Simulation summary

With r2SCAN, we obtain for hcp Os (P = 7.5 GPa) a change in volume of -1.643 %.
With PBEsol, we obtain for SrPbZr2O6 (Pmm2) (on the lattice of BaPbZr2O6) a computed smallest direct gap of 3.343 eV.
Calculations on SnAuMgLi (F-43m, no. 216) (using the LiMgPdSn cell parameters) with PET-OMat-S (machine-learned potential) yield an elastic constant C11 of 88.77 GPa, an elastic constant C12 of 91.16 GPa and an elastic constant C44 of 46.97 GPa.
With LAK, we obtain for BiSbSe2Te (R3m, no. 160) a computed band gap of 0.7 eV. Experiment gives BiSbSe2Te (alloy, R-3m) a band gap of 0.26 eV (5 K, onset of infrared transmittance).